Simulation summary

Formula, Symmetry, System, Functional, Remark, Result, expt.
CH4N2Se, Pmc21, on the lattice of CH4N2S, rVV10, "doubtful: a control may not isolate what it is meant to, or may not be quite as described", hole conductivity effective mass (directional harmonic mean) 0.916 m₀, -
AuSnSb, F-43m, -, AM05+SOC, doubtful, D(E) averaged from about 0.2 eV below to about 0.2 eV above EF 0.336 states/eV per atom, -
AlGaNAs, Pmm2, -, LDA, doubtful: it includes the strain energy of another functional's geometry, ΔEf -0.45 eV atom⁻¹, -
CsBr3, R-3m, -, GGA-PBEsol, -, ΔEf -1.12 eV atom⁻¹, "CsBr3 (Pnma): formation enthalpy -432.6 kJ/mol (298.15 K, National Bureau of Standards evaluation of measurements)"
Ru2O2I3Br, C2, -, r²SCAN+rVV10, -, ρ 6.131 g cm⁻³; nearest-neighbor distance averaged over all atoms 2.264 Å; a-axis lattice constant 5.396 Å; unit-cell parameter b 12.93 Å; unit-cell edge length c 5.404 Å; β angle of the conventional unit cell 93.33 deg, -
LaInOSe2, P4/nmm, -, r²SCAN, -, cell volume per atom 23.0 A^3/atom, -
Ni4Sn, R-3m, -, HSE, doubtful, cell volume per atom 13.9 A^3/atom, -
Hf2TiRu, P4/mmm, -, r²SCAN, -, B0 144 GPa, -
Sr2UCu2S5, C2/m, under uniaxial strain of +2% in the [001] direction, LDA, -, max. atomic spin moment ms 1.723 μB, -
ScVO3, Pnma, under uniaxial strain of +0.5% in the [010] direction, r²SCAN, -, net spin moment 0.40 μ_B/atom, -
ScNbMnFe, F-43m, -, PET-OMat-S (machine-learned potential), without LO-TO splitting, ω_max(Γ) 281 cm⁻¹, -
CrAl4, I4/m, -, HSE, -, D(E) averaged from about 0.2 eV below to about 0.2 eV above EF 0.227 states/eV per atom; near-EF spin polarization -3.07 %; max. atomic spin moment ms 0.890 μB, -